DFT results

compound, space group, case, functional, remark, result, expt.
tetragonal Ba2SrPbO, P4/mmm, (001)-plane biaxial strain: +2.4%, GGA-PBE, -, mean in-plane stress (negative in compression) 1.219 GPa, -
orthorhombic SrY2CoO5, Immm, -, GGA-PBEsol, -, first-shell O bond distance (max.) 2.371 angstrom, -
WRuSi, F-43m, -, MACE-MPA-0 (machine-learned potential), without LO-TO splitting, highest optical phonon frequency at Γ 266 cm-1, -
tetragonal Zr2MoN3, I4/mmm, -, GGA-PBEsol, -, electronic DOS in a window of about ±0.4 eV centered on the Fermi energy 0.462 states/eV per atom, -
tetragonal KGaF4, I-4m2, -, DFT-LDA, -, ΔEf -2.81 eV atom⁻¹, -
Ba2ScTaO6, P4/mmm, +1.5% biaxial strain in the (110) plane, r2SCAN0, -, calculated smallest direct gap 3.500 eV, "unstrained Ba2ScTaO6 (Fm-3m): band gap 4.66 eV (powder, diffuse reflectance)"
monoclinic ordered Sn0.75Ge0.25Se, Pm, "under biaxial strain of +1% in the (001) plane, other dimensions fixed", optB88-vdW, -, electron band mass 0.25 m0, -
AuAg2In3, Fmm2, -, GGA-PBEsol, doubtful, electronic DOS in a window of about ±0.2 eV centered on the Fermi energy 0.305 states/eV per atom, -
Mg6HgTe7, R3m, -, DFT-LDA, -, cell volume per atom 33.0 A^3/atom, -
hexagonal InGaO3, P6_3/mmc, (0001)-plane biaxial strain: +0.8%, DFT-LDA, -, cell volume per atom 11.3 A^3/atom, unstrained InGaO3 (P63/mmc): volume 11.42 Å³/atom (diffraction)
orthorhombic Ga3Al3P4As2, Pmm2, -, PBEsol+D3(BJ), doubtful: it includes the strain energy of another functional's geometry, ΔEf -0.38 eV atom⁻¹, -
orthorhombic CsPbBr2I, Amm2, -1.5% [100] uniaxial strain, GGA-PBEsol, -, first-shell I bond distance (max.) 3.167 angstrom; average lateral strain 0.303 %, -
GeS, -, 2D sheet, HSE, -, electron affinity (EA) 2.97 eV, -
NaCl-type CsCl, -, -, DFT-LDA, -, cell volume per atom 38.3 A^3/atom, volume 43.24 Å³/atom (diffraction)
tetragonal Sn3CdO4, P4mm, -, r2SCAN+rVV10, -, ΔEf -1.27 eV atom⁻¹, -
cubic BaZrO3, -, (111)-plane biaxial strain: +2%, WC, -, calculated bandgap 2.86 eV, "unstrained BaZrO3 (cubic perovskite, Pm-3m): band gap 5.3 eV"